Task: estimate the HSE06 result for Sr₂YPaO₆ (space group Fm3̄m, No. 225).
Answer: calculated least direct gap 5.04 eV

Measurements on Li2AuSn (F-43m) find a volume of 16.68 Å³/atom (diffraction).
Task: estimate the PBEsol result for Li₂AuSn (space group F4̄3m, No. 216).
Answer: volume 16.7 Å³ per atom

Q: What does PBEsol give for RhPd₃H₄ (space group Pm3̄m, No. 221)?
A: The density is 10.64 g/cm³ and the states at Fermi level is 0.47 per eV per atom.

Task: estimate the r2SCAN+rVV10 result for CaGeP₂S₆ (space group P2₁, No. 4).
Answer: bulk modulus 29 GPa

Task: estimate the HSE06 result for TlAgSe (space group F-43m).
Answer: calculated least direct gap 0.57 eV

Q: What does HSE06+D3 give for NaTlSe (space group Pnma, No. 62)?
A: The net moment is 0.00 μB per atom.

Q: What does PBEsol give for Ca₂Mg₂Cd₇ (space group Ibam, No. 72)?
A: The density is 5.95 g/cm³ and the states at Fermi level is 0.49 per eV per atom.

Task: estimate the G0W0 with spin-orbit coupling result for Li₃YBi₂Se₂S₄ (space group C2/m, No. 12).
Answer: calculated band gap 2.04 eV